{"compound": "Pb7 Sn24 Te32 Zn1", "space_group": "R3m, #160", "method": "HSEsol", "ρ_calc [g/cm^3]": 6.92, "energy above the convex hull of competing phases [meV/atom]": 14}
{"compound": "Co4 Ge7 Hf4", "space_group": "I4/mmm, #139", "method": "r²SCAN", "elongation of the crystal's equilibrium form": 1, "flatness of the equilibrium crystal habit": 1.01, "Wulff area fraction of the main facet family [%]": 28.1, "surface energy weighted by Wulff facet area fractions [J/m^2]": 1.76, "formation energy of a 5-nanometer particle [eV/atom]": -0.289, "Wulff shape sphericity Ψ": 0.97}
{"compound": "L12 YPd3", "space_group": "Pm-3m", "method": "GGA-PBEsol", "bulk modulus [GPa]": 146}
{"compound": "Ni16 O32 Sn1 Ti7", "space_group": "P-43m, #215", "method": "HSE", "formation energy per atom [eV/atom]": -2.14}
{"compound": "Ca2 Hf1 O4", "space_group": "Pbam, #55", "system": "pair: Ca Hf", "method": "PET-MAD scaled to r2SCAN, in a cluster expansion on structures that the potential relaxed and DFT didn't", "antisite fraction at 1000 K (MLIP cluster expansion scaled to DFT) [%]": 0.0, "DFT-scaled ordering energy (ML potential cluster expansion) [meV/atom]": 136}
{"compound": "Mg2Al2Se3S2", "space_group": "P-3m1", "method": "r2SCAN+rVV10", "magnetic moment [Bohr magnetons per atom]": 0.00}
{"compound": "Mg4HfTi5O16", "space_group": "Cm", "system": "(11-2) surface", "method": "r²SCAN", "surface energy [J/m^2]": 1.19}
{"compound": "Ca2CdP2", "space_group": "Cmc21", "method": "HSE", "calculated E_g [eV]": 1.98, "experiment": "optical gap = 1.98 eV (at an unstated temperature, by optical measurements)"}
{"compound": "mohite (Cu2SnS3)", "space_group": "Cc, #9", "system": "(001) slab", "method": "r²SCAN", "surface energy [J/m^2]": 0.33}
{"compound": "Sc2Si", "space_group": "I4/mcm", "method": "r²SCAN", "largest local moment [μB]": 0.44, "saturation magnetization [T]": 0.35, "magnitude of the spin polarisation P at the Fermi energy [%]": 5, "energy of the lowest non-ferromagnetic order relative to the ferromagnetic state [meV per magnetic atom]": 11}
{"compound": "NaGaGeSe4", "space_group": "I-4", "method": "r2SCAN+rVV10", "magnetic moment [Bohr magnetons per atom]": 0.00}
{"compound": "MgZn2Te3", "space_group": "Cc", "system": "interstitial O", "method": "r2SCAN+rVV10, against HSE06's band edges", "acceptor level above the VBM [eV]": 1.26, "deepest defect level measured from the nearest band edge [eV]": 1.26}
{"compound": "Al4 Sc1 V2", "space_group": "I4/mmm, #139", "method": "r²SCAN", "formation energy of the most stable exchange antisite pair [eV]": 1.77}
{"compound": "monoclinic Y2O3", "space_group": "C2/m, #12", "method": "r2SCAN, harmonic", "lowest optical phonon frequency ω_opt(Γ) in r2SCAN (< 0 if imaginary) [1/cm]": 92, "r2SCAN wavenumber of the highest optical mode at Γ excluding the non-analytical term [1/cm]": 612, "lowest r2SCAN phonon frequency at zone-boundary points q = G/2 (negative if imaginary) [1/cm]": 51, "softest unstable phonon frequency calculated with the r2SCAN functional (negative, or 0 if there is none) [1/cm]": 0, "max. phonon freq. (r2SCAN) [1/cm]": 644, "r²SCAN mean phonon frequency [1/cm]": 314, "experiment": "Y2O3 (Ia-3): highest zone-centre phonon = 592 cm⁻¹ (powder, Raman)"}
{"compound": "F1 In1 O1", "space_group": "Fddd, #70", "method": "HSE06 with spin-orbit coupling where it matters, at 300 K", "electron density-of-states effective mass (HSE06) [m0]": 0.28}
{"compound": "Sc3Al2B2", "space_group": "Cmmm", "method": "r²SCAN", "elongation of the crystal's equilibrium form": 1.02, "flatness of the equilibrium crystal habit": 1.179, "Wulff area fraction of the main facet family [%]": 25, "surface energy weighted by Wulff facet area fractions [J/m^2]": 1.80, "formation energy of a 5-nanometer particle [eV/atom]": -0.419, "Wulff shape sphericity Ψ": 0.94}
{"compound": "Pb1 Pt1 S1", "space_group": "P2_13, #198", "method": "r²SCAN", "bulk modulus [GPa]": 111}
{"compound": "cristobalite-like GeSe2", "space_group": "I-42d", "method": "r2SCAN+rVV10", "V/N [A^3/atom]": 27.0}
{"compound": "Li2MnSiO4", "space_group": "Pmn21", "system": "neutral O vacancy, O-rich", "method": "r2SCAN+U", "defect formation energy [eV]": 6.12}
{"compound": "wurtzite BP", "space_group": "P63mc", "method": "HSE", "calculated E_g [eV]": 1.70, "experiment": "BP (adamantine, F-43m): band gap = 2.0 eV (300 K)"}
{"compound": "Fe15 Ga1 Ge4", "space_group": "P4/mmm, #123", "method": "r²SCAN", "mean formation energy of a set of vacancies [eV]": 1.53}
{"compound": "Be1 Cu2 Sn1 Te4", "space_group": "I-42m, #121", "system": "(112) slab", "method": "r²SCAN", "surface energy [J/m^2]": 0.36}
{"compound": "SrCu", "space_group": "P63/mmc", "method": "rev-vdW-DF2", "ρ_calc [g/cm^3]": 4.11, "energy above the convex hull of competing phases [meV/atom]": -23, "Fermi-level density of states [per eV per atom]": 0.54}
{"compound": "ordered Ag2Mg0.875Zn0.125GeO4", "space_group": "I-4, #82", "method": "r²SCAN", "ρ_calc [g/cm^3]": 5.77, "energy above the convex hull of competing phases [meV/atom]": 43, "cohesive energy (E_coh) [eV/atom]": 4.25}